[PET-OMAD-S (machine-learned potential)] hexagonal BaAuBi (P63/mmc, #194): V/N = 31.8 Å³/atom; vs experiment: volume = 31.84 Å³/atom (diffraction)
[PET-MAD-S 1.6 (machine-learned potential)] rhombohedral ordered CsCdBr1.5Cl1.5 (R-3m, #166), 2 + 2 superlattice: V/N = 31.4 Å³/atom
[PBEsol] monoclinic ordered Mg0.5Zn0.5SnO3 (Pm, #6), 1 + 1 superlattice: V/N = 11.8 Å³/atom
[Stillinger-Weber (force field)] orthorhombic ordered ZnSe0.5Te0.5 (Pmn21, #31): V/N = 25.6 Å³/atom
[PBEsol] trigonal Cu2ScGaO4 (P-3m1, #164), 1 + 1 superlattice: V/N = 11.7 Å³/atom
[GFN1-xTB (tight binding)] orthorhombic ordered AlAs0.5P0.5 (Pmmn, #59), 2 + 2 superlattice: V/N = 16.8 Å³/atom
[r²SCAN] Li2AgBi (F-43m): V/N = 19.6 Å³/atom; vs experiment: volume = 19.10 Å³/atom (diffraction)
[MACE-MPA-0 (machine-learned potential)] HfFeNi (Imma), 1 + 1 superlattice: V/N = 14.1 Å³/atom
[PBE] orthorhombic ordered LaPtSi0.5Ge0.5 (Pmm2, #25), 2 + 2 superlattice: V/N = 22.8 Å³/atom
[r²SCAN] monoclinic PdPtGeSi (Pm, #6), 1 + 1 superlattice: V/N = 15.7 Å³/atom
[LDA] cubic Y3GaC (Pm-3m, #221): V/N = 21.6 Å³/atom
[MS2] tetragonal BInP2 (P-4m2, #115): V/N = 17.7 Å³/atom
[SevenNet-l3i5 (machine-learned potential)] tetragonal Sr2TiSnO6 (P4/mmm, #123): V/N = 13.1 Å³/atom
[PBEsol] orthorhombic FePdNi2 (Pmm2, #25): V/N = 11.8 Å³/atom
[LDA] hexagonal ordered W0.5Mo0.5Se2 (P-6m2, #187): V/N = 19.4 Å³/atom
[SevenNet-l3i5 (machine-learned potential)] orthorhombic TiVGe2Si2 (F222, #22), 1 + 1 superlattice: V/N = 14.3 Å³/atom